Calculated properties

## rhombohedral MnY3Ca3S8 in R-3m
r2SCAN results
avg. Bader charge (Ca): 1.49 e
avg. Bader charge (Y): 1.96 e
avg. Bader charge (Mn): 1.27 e
avg. Bader charge (S): -1.45 e

## monoclinic Cu2YBr6 in C2/c
r2SCAN+U+rVV10 results
Vzz(Y): -2.00 ×10²¹ V/m²
EFG asymmetry (Y): 0.81
Vzz(Cu): -5.08 ×10²¹ V/m²
EFG asymmetry (Cu): 0.75
magnitude of CQ(Cu): 27.0 MHz
highest Cu NQR frequency: 14.7 MHz

## monoclinic germanium monophosphide
HSE06 results
calculated minimum direct band gap: 1.34 eV
bandgap calculated with spin–orbit coupling (SOC): 1.11 eV
measured: band gap 0.9 eV

## monoclinic Mn8Ti3Sc in Cm
r2SCAN results
number of 3d electrons per scandium atom in filled states: 2.0
centroid of the occupied Sc 3d PDOS (EF = 0): -1.74 eV
number of 3d electrons per titanium atom in filled states: 2.9
centroid of the occupied Ti 3d PDOS (EF = 0): -1.47 eV
number of 3d electrons per manganese atom in filled states: 5.7
centroid of the occupied Mn 3d PDOS (EF = 0): -2.76 eV

## hexagonal SnCaSr in P-62m
r2SCAN results
density of states effective mass for electrons: 0.26 m₀
Nc at 300 K: 3.3e+18 per cm³
CB1–CB2 separation: 0.86 eV
mh*: 0.12 m₀
density of states effective mass of holes: 0.47 m₀
effective density of states for holes at T = 300 K: 8e+18 per cm³

## NaCa2PuO6 in P21/c
r2SCAN results
density of states effective mass for electrons: 7.4 m₀
Nc at 300 K: 5.1e+20 per cm³
ΔE to next CB (same spin): 0.00 eV
separation between the spin-up and spin-down conduction band minima: 0.15 eV
mh*: 3.8 m₀
density of states effective mass of holes: 5.1 m₀

## hexagonal RhTi6P2 in P-62m
r2SCAN results
rigidity modulus: 80.0 GPa
elastic modulus: 206 GPa
Poisson's ratio (μ): 0.28
crystal density: 5.47 g cm⁻³
hydrostatic bulk modulus: 158 GPa
elastic anisotropy (universal index): 0.20

## trigonal Cu2YLaGe2 in P-3m1
r2SCAN results
Vzz(La): -3.31 ×10²¹ V/m²
EFG asymmetry (La): 0.00
magnitude of CQ(La): 16.5 MHz
highest La NQR frequency: 3.53 MHz
Vzz(Y): -0.66 ×10²¹ V/m²
EFG asymmetry (Y): 0.00